According to DFT (PBE), CaCu5-type GdCo5 has a highest magnetic moment on any atom of 7.12 Bohr magnetons, a μ0M of 0.01 T, a modulus of the electron spin polarization P(EF) of 79 % and an energy advantage of parallel spin alignment over the best alternative arrangement of -32 meV per magnetic atom. In experiments on it, the saturation magnetisation is 0.363 T (CaCu5 type).
According to DFT (r2SCAN), Mn3Be [Pm-3n] has a highest magnetic moment on any atom of 2.97 Bohr magnetons, a μ0M of 0.00 T, a modulus of the electron spin polarization P(EF) of 0.0 % and an energy advantage of parallel spin alignment over the best alternative arrangement of -183.8 meV per magnetic atom.
At the r2SCAN+U level, MnICl [P-3m1] (remark: the magnetic order is undecided) shows a highest magnetic moment on any atom of 4.60 Bohr magnetons, a μ0M of 0.00 T and an energy advantage of parallel spin alignment over the best alternative arrangement of 0.0 meV per magnetic atom.
At the DFT (r2SCAN) level, Hf2FeIr5B2 [P4/mbm] shows a highest magnetic moment on any atom of 3.24 Bohr magnetons, a μ0M of 0.33 T, a modulus of the electron spin polarization P(EF) of 57 % and an energy advantage of parallel spin alignment over the best alternative arrangement of 28 meV per magnetic atom.
At the DFT (PBE) level, CrSCl [Pmmn] shows a highest magnetic moment on any atom of 2.70 Bohr magnetons, a μ0M of 0.49 T and an energy advantage of parallel spin alignment over the best alternative arrangement of 0.0 meV per magnetic atom.
According to DFT (r2SCAN), LiCr2N2 [I4/mmm] has a highest magnetic moment on any atom of 2.31 Bohr magnetons, a μ0M of 0.00 T, a modulus of the electron spin polarization P(EF) of 0.0 % and an energy advantage of parallel spin alignment over the best alternative arrangement of -250.6 meV per magnetic atom.
At the DFT (PBE) level, Mn3SnC [R-3m] shows a highest magnetic moment on any atom of 1.54 Bohr magnetons, a μ0M of 0.00 T, a modulus of the electron spin polarization P(EF) of 0.0 % and an energy advantage of parallel spin alignment over the best alternative arrangement of -28 meV per magnetic atom. In experiments on Mn3SnC (cubic antiperovskite, Pm-3m), the ordered moment is 2.4 μB (powder, for Mn, neutron diffraction). In experiments on Mn3SnC (perovskite, Pm-3m), the saturation moment per atom is 0.42 μB (ferromagnetic, per Mn atom).
At the r2SCAN+U level, MgCoO(AsO4) [C2/c] shows a highest magnetic moment on any atom of 2.95 Bohr magnetons, a μ0M of 0.00 T and an energy advantage of parallel spin alignment over the best alternative arrangement of -134.4 meV per magnetic atom.
At the hybrid DFT (HSE06) level, NaLaTiReO6 [P21] shows a highest magnetic moment on any atom of 1.35 Bohr magnetons, a μ0M of 0.00 T and an energy advantage of parallel spin alignment over the best alternative arrangement of -64 meV per magnetic atom.
At the DFT (r2SCAN) level, Cr2O3 [R-3c] shows a highest magnetic moment on any atom of 2.35 Bohr magnetons, a μ0M of 0.00 T and an energy advantage of parallel spin alignment over the best alternative arrangement of -72 meV per magnetic atom. In the lab, it shows an ordered moment of 2.8 μB (for Cr, 4.2 K).
According to DFT (r2SCAN), KRuF5 [C2/m] has a highest magnetic moment on any atom of 1.17 Bohr magnetons, a μ0M of 0.00 T and an energy advantage of parallel spin alignment over the best alternative arrangement of -17 meV per magnetic atom.
At the r2SCAN+U level, Ba2CoReO6 [Fm-3m] shows a highest magnetic moment on any atom of 2.60 Bohr magnetons, a μ0M of 0.18 T and an energy advantage of parallel spin alignment over the best alternative arrangement of 33 meV per magnetic atom.
According to DFT (r2SCAN), MoCoSi [Pnma] has a highest magnetic moment on any atom of 0.66 Bohr magnetons, a μ0M of 0.28 T, a modulus of the electron spin polarization P(EF) of 34 % and an energy advantage of parallel spin alignment over the best alternative arrangement of 8 meV per magnetic atom.
According to DFT (r2SCAN), Mn2Ni2Sb [P3m1] has a highest magnetic moment on any atom of 3.90 Bohr magnetons, a μ0M of 1.37 T, a modulus of the electron spin polarization P(EF) of 100 % and an energy advantage of parallel spin alignment over the best alternative arrangement of 6 meV per magnetic atom.
At the r2SCAN+U+rVV10 level, CsCrCl2F [Cc] shows a highest magnetic moment on any atom of 3.09 Bohr magnetons, a μ0M of 0.00 T and an energy advantage of parallel spin alignment over the best alternative arrangement of -9 meV per magnetic atom.
At the r2SCAN+U level, La2AgFeO6 [P21/c] shows a highest magnetic moment on any atom of 3.71 Bohr magnetons, a μ0M of 0.27 T and an energy advantage of parallel spin alignment over the best alternative arrangement of 47 meV per magnetic atom.
At the r2SCAN+rVV10 level, LiEuAs [Pnma] shows a highest magnetic moment on any atom of 6.85 Bohr magnetons, a μ0M of 1.27 T, a modulus of the electron spin polarization P(EF) of 100 % and an energy advantage of parallel spin alignment over the best alternative arrangement of 18 meV per magnetic atom.
At the r2SCAN+U level, AgMoF6 [P42/mcm] (remark: the magnetic order is undecided) shows a highest magnetic moment on any atom of 0.54 Bohr magnetons, a μ0M of 0.10 T and an energy advantage of parallel spin alignment over the best alternative arrangement of 0.0 meV per magnetic atom.
At the r2SCAN+rVV10 level, Cs2CoPd2Se4 [Fmmm] shows a highest magnetic moment on any atom of 1.17 Bohr magnetons, a μ0M of 0.00 T and an energy advantage of parallel spin alignment over the best alternative arrangement of -6 meV per magnetic atom.
According to r2SCAN+U, CaNiMnO5 [P-1] has a highest magnetic moment on any atom of 2.54 Bohr magnetons, a μ0M of 0.00 T and an energy advantage of parallel spin alignment over the best alternative arrangement of -2 meV per magnetic atom.
According to r2SCAN+rVV10, NiCoFe2Se8 [P-1] has a highest magnetic moment on any atom of 1.23 Bohr magnetons, a μ0M of 0.18 T, a modulus of the electron spin polarization P(EF) of 98 % and an energy advantage of parallel spin alignment over the best alternative arrangement of 33 meV per magnetic atom.
According to DFT (r2SCAN), Gd3Pt4Si4 [Immm] (remark: the magnetic order is undecided) has a highest magnetic moment on any atom of 7.10 Bohr magnetons, a μ0M of 0.00 T, a modulus of the electron spin polarization P(EF) of 0.0 % and an energy advantage of parallel spin alignment over the best alternative arrangement of -1 meV per magnetic atom.
At the DFT (r2SCAN) level, CsNiO3 [P63/mmc] shows a highest magnetic moment on any atom of 0.24 Bohr magnetons, a μ0M of 0.14 T, a modulus of the electron spin polarization P(EF) of 100 % and an energy advantage of parallel spin alignment over the best alternative arrangement of 5.2 meV per magnetic atom.
According to r2SCAN+U, BaFeO3 [C2/m] has a highest magnetic moment on any atom of 1.90 Bohr magnetons, a μ0M of 0.00 T and an energy advantage of parallel spin alignment over the best alternative arrangement of -1 meV per magnetic atom. Experimentally, BaFeO3 (cubic perovskite, Pm-3m) has a saturation moment per atom of 0.7 μB (powder, in a saturating field, magnetisation).